Within HSE06, HgCN5H2 [No. 14] is found to have a calculated smallest direct band-gap energy E_g,dir of 4.63 eV and a calculated band gap in the presence of spin-orbit coupling of 4.47 eV. Within r2SCAN, V2WCr [Fm-3m] is found to have a ΔH_f of 0.02 eV atom⁻¹. Experiment gives Ta2Be17 (R-3m) a Young's modulus of 310 GPa (266 K). Ta2Be17 [R-3m] was studied in r2SCAN, where its shear modulus G equals 169 GPa and its Young modulus equals 367 GPa. Within r2SCAN, AuPdDySi2 [No. 119] (remark: 4f moments left out) is found to have a total magnetic moment per atom of 0.00 Bohr magnetons per atom. andalusite-type Al2GeO5 was studied in HSE06, where its calculated smallest direct band-gap energy E_g,dir equals 5.70 eV and its calculated band gap in the presence of spin-orbit coupling equals 5.70 eV. Within r2SCAN, the (21-32) facet of Ti5Si3C [No. 193] is found to have a work function φ of 3.69 eV. Within r2SCAN, the (110) facet of MoLaO5 [No. 14] (remark: may be polar) is found to have a γ_surf of 0.63 J/m2. Within r²SCAN+rVV10, the (131) facet of Ga2SrTe2Se2 [No. 66] is found to have a γ_surf of 0.40 J/m2. Ti8BeCa7Te8O48 [No. 149] was studied in HSEsol, where its calculated VBM–CBM gap equals 4.31 eV. Pb31GeSe32 [No. 221] (nonmagnetic calculation) was studied in r²SCAN+rVV10, where its ΔH_f equals -0.65 eV atom⁻¹. As measured, La2CoO4 (Cmce) has a volume of 13.50 Å³/atom (diffraction). La2CoO4 [P42/ncm] was studied in HSE06, where its mean atomic volume equals 13.9 Å^3/atom. Within G₀W₀@r²SCAN, gahnite (Al2ZnO4) (gap: G0W0) is found to have a calculated minimum direct G0W0 band gap without excitonic effects of 7.28 eV.